Computed values

At the r2SCANh level, nevskite (bismuth monoselenide) (P-3m1) shows a computed widest gap in the density of states around E_F of 0.302 eV and a computed ε(lowest unoccupied) − ε(highest occupied) of 0.302 eV.

According to r2SCAN meta-GGA, a neutral vacant antimony site (next to 4 Ga) in Al1 As2 Ga4 Sb3 (Cm) (30-atom simulation cell) has a computed widest gap in the density of states around E_F of 0.357 eV and a computed ε(lowest unoccupied) − ε(highest occupied) of 0.000 eV.

According to DD-RSH-CAM, a neutral Ca vacancy in CaMoO4 (I41/amd) (48-atom cell) (remark: doubtful) has a computed widest gap in the density of states around E_F of 3.585 eV. When undoped CaMoO4 (I41/a) is measured, the band gap is 4.76 eV (single crystal, optical absorption edge).

According to HSE06 hybrid DFT, a neutral vacant silver site in Ag2 Bi1 Cs4 P1 (Amm2) (32-atom simulation cell) (remark: doubtful: a missing or small moment may come from starting with too little spin, or none) has a computed widest gap in the density of states around E_F of 1.219 eV.

At the DFT-LDA level, a neutral vacant arsenic site (site 3 of 5) in Al6 As5 Ga1 P2 (R3m) (42-atom simulation cell) (remark: doubtful) shows a computed widest gap in the density of states around E_F of 0.374 eV.

At the DD-RSH-CAM level, a substitutional tantalum impurity at the hafnium site in Hf1 K2 Pb1 Se4 (P2/m) (1 in every 4 substituted) (remark: doubtful: the step to a band edge, which was taken from another method's bands, may not hold here) shows a computed widest gap in the density of states around E_F of 1.729 eV and a computed ε(lowest unoccupied) − ε(highest occupied) of 1.729 eV.

According to N12, S4 Se2 Sn1 W2 (P1) has a computed widest gap in the density of states around E_F of 0.404 eV and a computed ε(lowest unoccupied) − ε(highest occupied) of 0.404 eV.

According to HSE06 hybrid DFT, a substitutional mercury impurity at the gallium site (next to 4 As) in As3 Ga2 In2 Sb1 (Pmm2) (1 in every 8 substituted) has a computed widest gap in the density of states around E_F of 0.307 eV and a computed ε(lowest unoccupied) − ε(highest occupied) of 0.000 eV.

According to HSE06 hybrid DFT, manganese silicon telluride (Mn3Si2Te6) (P-31c) (remark: not the ground state) has a computed widest gap in the density of states around E_F of 0.849 eV, a computed ε(lowest unoccupied) − ε(highest occupied) of 0.849 eV and a highest spin magnetic moment among all atomic sites of 4.694 μ_B. In the lab, it shows an ordered moment of 4.2 μB (single crystal, for Mn, 4 K, single-crystal neutron diffraction).

According to HSE06 hybrid DFT, a substitutional silicon impurity at the nitrogen site (site 2 of 2) in Hf1 Mg3 N6 Ti2 (C2/m) (1 in every 18 substituted) (remark: doubtful) has a computed widest gap in the density of states around E_F of 0.360 eV.

At the HSE06 hybrid DFT level, a substitutional lead impurity at the indium site (site 2 of 2) in Al1 In2 N6 Sc3 (Amm2) (doped with 25% lead) (remark: doubtful: the cell isn't fully relaxed) shows a computed widest gap in the density of states around E_F of 1.375 eV, a computed ε(lowest unoccupied) − ε(highest occupied) of 0.000 eV, a net spin magnetic moment per cell of 0.500 μ_B and a highest spin magnetic moment among all atomic sites of 0.058 μ_B.

At the DD-RSH-CAM level, a neutral Hg vacancy in Hg2WO4 (C2/c) (28-atom cell) shows a computed widest gap in the density of states around E_F of 2.627 eV and a computed ε(lowest unoccupied) − ε(highest occupied) of 2.627 eV.

According to HSE06 hybrid DFT, Cd5 Se3 Te2 (I-4m2) has a computed widest gap in the density of states around E_F of 1.300 eV and a computed ε(lowest unoccupied) − ε(highest occupied) of 1.300 eV. In experiments on CdSe0.6Te0.4 (hexagonal, P63mc), the band gap is 1.55 eV (film, optical absorption).

At the MS2 level, Au substituting for In in zinc-blende InP (F-43m) (1 in 16) shows a computed widest gap in the density of states around E_F of 0.634 eV and a computed ε(lowest unoccupied) − ε(highest occupied) of 0.000 eV. When undoped InP (sphalerite, F-43m) is measured, the band gap is 1.35 eV (at Γ).

At the HISS level, fergusonite LuNbO4 (C2/c) shows a computed widest gap in the density of states around E_F of 6.069 eV and a computed ε(lowest unoccupied) − ε(highest occupied) of 6.069 eV.

According to HSE06 hybrid DFT, a substitutional molybdenum impurity at the niobium site in Al1 Nb1 V2 (Fm-3m) (1 in every 8 substituted) has a computed widest gap in the density of states around E_F of 1.086 eV and a computed ε(lowest unoccupied) − ε(highest occupied) of 0.000 eV.